Computed values

Q: What does r2SCAN+U give for Cr2FeCs4F12 in C2/m?
A: The crystallographic density D_x is 4.83 g/cm³ and the decomposition energy ΔE_d (compound minus competing phases) is 33 meV/atom.

Q: What does DFT-r2SCAN give for BaRh2Sb2 in I4/mmm (no spin)?
A: The G is 25 GPa and the E is 67 GPa.

Task: estimate the DFT-HSE06 result for KScC2O6 in R-3.
Answer: static dielectric constant ε_0 7.7

Q: What does DFT-r2SCAN give for Rh2MoNa3As3 in P21/m?
A: The crystallographic density D_x is 5.68 g/cm³, the cohesive energy is 3.68 eV atom⁻¹ and the DOS(E_F) is 0.295 per eV per atom.

Q: What does DFT-r2SCAN give for ReCoB in P-62m?
A: The cell volume per atom is 9.9 Å^3/atom.
When ReCoB (Pnma) is measured, the volume is 9.94 Å³/atom (diffraction).

Q: What does DFT-r2SCAN give for IrFeMnO6 in P-31c (remark: the magnetic order is undecided)?
A: The maximum local magnetic moment is 3.52 μB, the saturation magnetic polarisation J_s is 0.79 T, the absolute DOS spin polarization at E_F is 100 % and the energy by which FM order is favored over the best competing order is 2 meV per magnetic atom.

Q: What does DFT-r2SCAN give for VBaHO2 in P4/mmm?
A: The ΔE_f is -2.23 eV atom⁻¹.

Q: What does DFT-r2SCAN give for Li2ClF in R-3m?
A: The cell volume per atom is 12.3 Å^3/atom.